Computed values

zinc-blende CdTe [F-43m], +2.25% biaxial strain in the (111) plane, other dimensions held; DFT (PBEsol); average distance from each atom to its closest neighbor: 2.832 Å; smallest first-neighbour distance of tellurium: 2.832 Å; d_max from Te to its first coordination shell: 2.848 Å
L12 LaPd3 [Pm-3m]; DFT-LDA; bulk modulus B0: 144 GPa
perovskite potassium magnesium hydride, ε_[111] = -0.75%, uniaxial; DFT (PBE); electron band mass: 0.36 m0
Ge5Sn [I-4m2]; PET-OMAD-S (machine-learned potential); G_VRH: 31.02 GPa; modulus of elasticity (Hill average): 78.92 GPa; elastic modulus C11: 104.1 GPa; elastic modulus C12: 26.22 GPa; elastic modulus C13: 42.78 GPa; elastic modulus C33: 87.81 GPa
Zn4TeSe3 [P-43m]; DFT (PBEsol); average volume per atom: 23.8 A^3/atom
Os [P63/mmc], +1.6% biaxial strain in the (0001) plane, other dimensions held; DFT (PBEsol); ρab (phonon-limited, 300 K): 9.922 μΩ-cm; c-axis electron-phonon resistivity at room temperature: 6.058 μΩ-cm; total EPC strength λ: 0.452; electron mean free path (EMFP) at room temperature: 7.552 nm; vs lab value: Os (P63/mmc): electron–phonon coupling constant = 0.382 (by McMillan's formula, from measured Tc and Debye temperature, Coulomb pseudopotential 0.122, McMillan equation); unstrained Os (P63/mmc): resistivity = 8.1 μΩ cm (polycrystal, 273 K, handbook value); unstrained Os (hcp, P63/mmc): resistivity = 9.5 μΩ cm (273 K)
NiAgRu2 [I4/mmm]; DFT (PBE); theoretical band gap: 0.00 eV
SiC (carborundum) [P-6m2]; rev-vdW-DF2; lowest Γ-point phonon frequency excluding acoustic modes (imaginary reported as negative): 66.12 cm-1
MgGeN2 (magnesium germanium nitride) [P3m1], +1.5% (0001) biaxial strain; r2SCAN meta-GGA; energy relative to the unstrained structure: 5.357 meV/atom; ⟨σ∥⟩ (tension positive): 4.838 GPa
ZnH2O2 [P-3m1]; r2SCAN+D3(BJ); electron band mass: 0.36 m0
ZrPtGe [F-43m]; DFT-LDA; electron band mass: 1.13 m0
rock-salt CaS [Fm-3m]; GW (G0W0@LDA); theoretical Eg^dir: 5.004 eV; vs lab value: smallest direct gap = 5.34 eV (NaCl type, single crystal, 2 K, direct gap at X point)
rock-salt strontium monotelluride [Fm-3m]; PBEsol0; theoretical Eg^dir: 3.863 eV; vs lab value: smallest direct gap = 3.6 eV (optical spectroscopy)
HfZrCAs [P4/mmm]; DFT (PBEsol); direction-averaged resistivity scaling figure of merit (ρ0λ): 12.38 10⁻¹⁶ Ω m²; in-plane ρλ product: 12.78 10⁻¹⁶ Ω m²; ρ0 × λ (∥ c): 11.64 10⁻¹⁶ Ω m²; polycrystalline Poisson's ratio ν (Hill average): 0.239; polycrystalline longitudinal elastic wave velocity vl: 5.834 km/s; transverse sound velocity vt of the polycrystalline aggregate: 3.417 km/s
ScAlGaN3 [P3m1]; HSE06 hybrid DFT; theoretical band gap: 2.57 eV
MgZnSSe [P3m1]; DFT-LDA; theoretical Eg^dir: 1.645 eV